First-principles data

r²SCAN gives a (010)-oriented surface of Mg1 O4 Zn3 in Cm, no. 8 (6.5 Å thick layer) a VBM depth below vacuum of 6.12 eV. PW91 gives the (100) surface of Na3HF2 in C2/m (10.0 Å film) a VBM depth below vacuum of 4.55 eV. HSE06@PBE predicts that a (010)-oriented surface of Ga1 In2 P3 in Imm2, no. 44 (18.2 Å thick layer) has a VBM depth below vacuum of 5.45 eV. revTPSS gives a thin film exposing the (100) face of Cs1 F2 H1 (approximately 9 Å thick, indexed in the unit cell of the ordered structure) a VBM depth below vacuum of 7.48 eV. PBEsol predicts that a (110)-oriented surface of Te1 Zn1 in F4̄3m, no. 216 (4.4 Å thick layer) has a VBM depth below vacuum of 5.42 eV. When it is measured, the ionisation energy is 5.76 eV ((110) face). r2SCAN+D3(BJ) gives a 2D form of Pt4 S7 Se1 in P3m1, no. 156 (1 monolayer) (remark: doubtful) a VBM depth below vacuum of 6.60 eV. PBE predicts that a (11-20) film of ScInN2 (about 7 Å thick, with Ga for the outermost Sc) has a VBM depth below vacuum of 5.62 eV. PBE gives a (101̄0)-oriented surface of wurtzite GaN (8.4 Å thick layer) a VBM depth below vacuum of 5.64 eV. In the lab, GaN (P63mc) shows an ionisation energy of 7.5 eV (p-type; sum of electron affinity and band gap). PBEsol gives the (010) surface of Au2O3 in Fdd2 (12.8 Å film) a VBM depth below vacuum of 6.56 eV. HSE06 predicts that a (110)-oriented surface of zinc-blende GaSb in F4̄3m, no. 216 (10.8 Å thick layer) has a VBM depth below vacuum of 4.87 eV. Experiment gives it an ionisation energy of 4.79 eV (single crystal, (110) face, 1x1 surface). PBE+D3(BJ) predicts that a (001)-oriented surface of Ge1 O4 Si1 in P4̄2₁m, no. 113 (16.7 Å thick layer) has a VBM depth below vacuum of 6.31 eV. PBE+D4 gives a (112̄0)-oriented surface of wurtzite BP (11.2 Å thick layer) a VBM depth below vacuum of 5.54 eV. PBE+D4 gives a sheet of InGaSSe in R3m (2 layers) (remark: doubtful) a VBM depth below vacuum of 5.96 eV. LDA predicts that a 2D form of Be1 Cl2 in P3̄m1, no. 164 (3-layer slab) has a VBM depth below vacuum of 7.76 eV. PBE0@PBE gives a 2D form of H1 Si3 a VBM depth below vacuum of 5.50 eV. LDA predicts that a 2D form of In2 S1 Se1 in R3m, no. 160 (2-layer slab) has a VBM depth below vacuum of 5.92 eV. HSE06+D3(BJ) gives a 2D form of Al1 N1 a VBM depth below vacuum of 6.13 eV. vdW-DF-cx predicts that the (11-20) surface of MgCdZn2S4 in R3m (9.8 Å film) has a VBM depth below vacuum of 5.92 eV. HSE06@PBE predicts that a (110)-oriented surface of S1 Se1 Sn1 in Imma, no. 74 (5.3 Å thick layer) has a VBM depth below vacuum of 6.35 eV. rSCAN predicts that a 2D form of S5 Se3 Sn4 (remark: doubtful) has a VBM depth below vacuum of 6.46 eV. PW91 predicts that a (101̄0)-oriented surface of α-quartz SiO₂ (5.7 Å thick layer) has a VBM depth below vacuum of 8.68 eV. In experiments on SiO2 (amorphous), the ionisation energy is 9.4 eV. LDA predicts that a (010)-oriented surface of Al1 Cu3 In2 O6 in C2/m, no. 12 (9.6 Å thick layer) has a VBM depth below vacuum of 4.66 eV. HSE06 predicts that a (112̄0)-oriented surface of Ge1 Si3 Sn2 in P3m1, no. 156 (film thickness: 4.2 Å, termination: H) has a VBM depth below vacuum of 5.48 eV. PBE predicts that the (11-20) surface of Ga2Al3P4As in R3m (5.9 Å film) has a VBM depth below vacuum of 5.48 eV.